DFT results

SrSnB12 (strontium tin boride) (Fm-3m, cubic) by r²SCAN → number of electrons in occupied 5s states per Sn atom 1.9, barycentre of the filled part of the Sn 5s band referenced to the valence band edge Ev -5.02 eV, number of electrons in occupied 5p states per Sn atom 1.0, barycentre of the filled part of the Sn 5p band referenced to the valence band edge Ev -5.32 eV, number of electrons in occupied 2p states per B atom 2.5, barycentre of the filled part of the B 2p band referenced to the valence band edge Ev -4.48 eV
Ca2PdPt4Ge3 (calcium palladium platinum germanide) (P-4m2, tetragonal) by r²SCAN → volume 18.5 Å^3/atom
Cs2PuO4 (cesium plutonium oxide) (I4/mmm, tetragonal) by r²SCAN → theoretical VBM–CBM gap 0.60 eV
SeF (P1, triclinic) by r2SCAN+rVV10 → electron effective mass me* at 11° to [110] 0.17 mₑ, electron effective mass me* at 11° to [1−10] 0.65 mₑ, me* (⊥ ab) 45 mₑ
Y2Pt3Zn (Fmmm) by r²SCAN → orbital-resolved DOS at EF for Y 4d (eV⁻¹ per Y atom) 0.75, orbital-resolved DOS at EF for Pt 5d (eV⁻¹ per Pt atom) 0.31, orbital-resolved DOS at EF for Zn 3d (eV⁻¹ per Zn atom) 0.012
Ti4GaC2Sb (P-6m2) by r²SCAN → number of electrons in occupied 3d states per Ti atom 2.8, Ti 3d-band center vs. EF (occupied states) -2.54 eV, number of electrons in occupied 4s states per Ga atom 1.3, Ga 4s-band center vs. EF (occupied states) -5.87 eV, number of electrons in occupied 4p states per Ga atom 2.3, Ga 4p-band center vs. EF (occupied states) -2.39 eV
ordered CaMg0.5Zn0.5 (Cmcm, orthorhombic) by r²SCAN → σ_abs/V for a small spherical nanoparticle in water at λ = 400–700 nm 40 μm²/μm³, σ_abs/V for a small spherical nanoparticle in water at λ = 700–1350 nm 3.9 μm²/μm³
Sc5Cr2C7 (scandium chromium carbide) (Cmmm, orthorhombic) by r²SCAN → C44 135 GPa, C55 55.5 GPa, C66 87.6 GPa
intermetallic Ti3V (Fm-3m, cubic) by r²SCAN → dip position in the reflection spectrum 610 nm, reflectance at the local minimum of the reflection spectrum 39 %
C-type thulium pyrosilicate by r²SCAN → formation energy per atom -3.56 eV/atom
intermetallic PdPt3Ag2 (P-3m1, trigonal) by r²SCAN → C11 339 GPa, C12 146 GPa, C13 127 GPa, C33 285 GPa, C44 36.1 GPa, C14 -15.3 GPa
Na3CoH6 (sodium cobalt hydride) (Pnma, orthorhombic) by r²SCAN → DOS effective mass md* of the conduction band 1.5 mₑ, NC (300 K) 4.4e+19 per cm³, gap to the next-higher conduction band 0.00 eV, energy separation ΔE to the next valence band 0.00 eV
C16H13FN2O6 (P21) by r2SCAN+rVV10 → number of electrons in occupied 2p states per N atom 3.3, barycentre of the filled part of the N 2p band referenced to the valence band edge Ev -5.59 eV, number of electrons in occupied 2p states per F atom 5.2, barycentre of the filled part of the F 2p band referenced to the valence band edge Ev -5.86 eV
CaAuScSe3 (calcium gold scandium selenide) (P21/m, monoclinic) by r²SCAN → real part of the dielectric function at 633 nm 12, imaginary permittivity ε″ at 633 nm 3.9
C2H12F6N2O6P2U2 (P-1) by r2SCAN+rVV10 → formation energy per atom -1.78 eV/atom
ordered W0.5Mo0.5S2 (P-6m2, hexagonal) by HSE06 → theoretical VBM–CBM gap 1.36 eV; vs observed: W0.5Mo0.5S2 (alloy, P63/mmc): band gap 1.4 eV (photoluminescence at ambient conditions)
intermetallic Ba4Au3 (R-3m, rhombohedral) by r²SCAN → ρλ product along the least favorable axis 28.1 ×10⁻¹⁶ Ω m²
NaLiBaGeS4 (I-4) by r²SCAN → E above hull 0.0 meV per atom, cohesive energy 3.98 eV/atom, ρ_calc 3.22 g/cm³
intermetallic VRhPt2 (P4/mmm, tetragonal) by r²SCAN → ε2 at 3 eV excluding the intraband (Drude) term 22, ε2 at 5 eV excluding the intraband (Drude) term 5.8
CaFeZrNbO7 (C2/c, monoclinic) by r2SCAN+U → theoretical VBM–CBM gap 2.45 eV
K3BiNi2O6 (C2/m) by r2SCAN+U → NN Bi–O separation 2.14 angstrom, NN Ni–O separation 2.14 angstrom, NN K–O separation 2.63 angstrom
NbRu2Zn (P4/mmm) by r²SCAN → formation energy per atom -0.28 eV/atom
intermetallic TiNi4Ir (F-43m, cubic) by r²SCAN → volume 11.8 Å^3/atom
intermetallic Zr3RhPd2 (Cmmm, orthorhombic) by r²SCAN → average Bader volume per Zr atom 14.4 Å³, average Bader volume per Rh atom 23.1 Å³, average Bader volume per Pd atom 21.8 Å³